DFT results

According to PBEsol, the MnFe4 (0001) surface in R-3m (t_film = 12.1 Å) has a work function φ of 4.24 eV.
According to r²SCAN, the AuAgIn (110) surface in I4mm (t_film = 11.2 Å) has a computed electronic band gap of 0.00 eV.
At the HSE03 level, P substituting for As in CaMgAsO4F in C2/c (1 in 4) shows a computed maximum gap around the Fermi energy of 6.194 eV and a computed energy separation between the highest filled and lowest empty states of 6.194 eV.
According to HSE06, the SrNbNO2 (100) surface in I4cm (t_film = 5.5 Å) has a computed minimum direct energy gap of 3.660 eV. In experiments on bulk SrNbNO2 (perovskite, I4/mcm), the band gap is 1.8 eV (powder, UV-vis diffuse reflectance spectroscopy).
At the PET-OMat-S+D3(BJ) (machine-learned potential) level, PtTeSe4 in P-1 shows a bulk modulus B of 44 GPa.
According to vdW-DF2, a neutral vanadium-site vacancy (v_V) (14-fold site) in V4Cr in R-3m (35-atom supercell) has an electronic DOS in a window of about ±0.4 eV centered on the Fermi energy of 1.393 states/eV per atom.
According to PBEsol, La2H5 in I41/amd has a computed electronic band gap of 0.00 eV.
At the PBEsol level, a thin film exposing the (010) face of Mg5Rh6Bi (approx. thickness: 13 Å, orientation: {110} (parent cubic basis)) shows a work function φ of 4.32 eV.
According to PBEsol+U, the (11-20) surface of InNiO3 in R3c (10.4 Å film) has a total magnetic moment per atom of 0.20 μ_B/atom.
According to PBEsol, KHI2 in I4/mcm has a bulk modulus B of 11 GPa.
At the PBEsol level, CaAsP2 in P-1 shows a VRH shear modulus G of 30.75 GPa, an E_Hill of 77.71 GPa, a Poisson's ratio (Voigt–Reuss–Hill average) of 0.264, a polycrystalline P-wave velocity of 5.215 km s⁻¹, a polycrystalline transverse sound velocity of 2.954 km s⁻¹ and an elastic Debye temperature θD of 355.3 K.
At the HSE06+D3 level, a sheet of Hf2ZrS4Se2 in C2 (1 layer) shows an IP of 6.69 eV.
At the PBEsol level, the AgBi2F8 (110) surface in C2/m (t_film = 10.5 Å) shows an average nearest-neighbor distance ⟨dNN⟩ of 2.167 Å, a slab thickness d between the centres of the outermost atoms of 10.56 Å and a minimum nearest-neighbour distance of 2.019 Å.
According to r²SCAN, the (100) surface of Sc5Bi in Cmmm (4.5 Å film) has a surface energy per unit area of 1.07 J/m^2.
According to r2SCAN+rVV10, a neutral Co vacancy in TaCo2Ni in P4/mmm (32-atom cell, from the pure elements) (remark: doubtful: it includes the strain energy of another functional's geometry) has an energy of formation of 2.10 eV.
According to EAM (force field), CoAg2Al2 in Fmmm has a V/N of 15.7 Å³ per atom.